Compound, Space group, System, experiment, Theory, Remark, Result
Nb3WO8, "C2/m, No. 12", "ε_[010] = +1.5%, uniaxial", -, PBEsol, "doubtful: the average over energy may be far from the value at the Fermi level itself, and can even change the other way", electronic density of states near the Fermi level (within about 0.4 eV) 0.468 states/eV per atom
ScSb3Se2Te4, R3m, -, -, PET-OMat-S+D3(BJ) (machine-learned potential), -, bulk modulus 34 GPa
ZrVSe2Te2, -, "sheet, +1.6% biaxial strain in its plane", -, PBEsol, -, mean nearest-neighbor separation 2.612 Å; thickness t measured between outermost atomic centres 3.389 Å; distance from tellurium to the closest atom in its first coordination shell 2.747 Å; largest Te–ligand distance in the first coordination shell 2.901 Å
W2GeSi3, "Cmmm, No. 65", "ε_[100] = -2%, uniaxial", -, PBEsol, -, frequency of the lowest Γ-point optical mode (negative values denote imaginary frequencies) 119.8 cm⁻¹
Mn2SSe, "R-3m, No. 166", "(0001)-plane biaxial strain: +4.5%, cell clamped out of plane", -, PBEsol, -, mean nearest-neighbor separation 2.622 Å; distance from manganese to the closest atom in its first coordination shell 2.588 Å; largest Mn–ligand distance in the first coordination shell 2.724 Å
ScBiO2Te, I4mm, -2% biaxial strain in the (110) plane, -, PET-OMAD-S (machine-learned potential), -, frequency of the lowest Γ-point optical mode (negative values denote imaginary frequencies) 80.25 cm⁻¹
AlW3, "P2/m, No. 10", -, -, PBE, -, mean Al-site bond distance (CN = 8) 2.749 Å
Ir2GeSi2, "I4/mmm, No. 139", -, -, MACE-MPA-0 (machine-learned potential), -, C44 37.70 GPa
GeZr2O6, "Immm, No. 71", -, -, SevenNet-0 (machine-learned potential), -, volume per atom 11 Å^3/atom
baddeleyite-type NbNO, "P21/c, No. 14", -, NbNO (P21/c): band gap 2.1 eV (film), HSE06@PBE, -, calculated bandgap energy 3.1 eV
La2ScAlO6, "I4/m, No. 87", -, -, MACE-MPA-0 (machine-learned potential), without LO-TO splitting, highest optical phonon frequency at Γ 697 cm⁻¹
GeCr2SiTe6, "R3, No. 146", -, -, HSE06, -, max. atomic spin moment ms 3.489 μB
ZrVSe4, "Pc, No. 7", +1.6% isotropic strain within the (001) plane, -, HSEsol, -, calculated bandgap energy 0.0 eV
Tl2As2TiS6, P-3, -, -, PET-MAD-S 1.6 (machine-learned potential), -, volume per atom 25 Å^3/atom
t-ZrO2, -, "ε_[001] = -1.5%, uniaxial", "unstrained ZrO2 (tetragonal, P42/nmc): highest zone-centre phonon 648 cm⁻¹ (powder, Raman spectroscopy)", PBEsol, without LO-TO splitting, highest optical phonon frequency at Γ 660 cm⁻¹
MnFePt2Ni4, "C2/m, No. 12", "ε_[001] = +1.5%, uniaxial", -, RPBE, -, electronic density of states near the Fermi level (within about 0.2 eV) 0.714 states/eV per atom; spin polarisation near the Fermi level -44.19 %; max. atomic spin moment ms 3.488 μB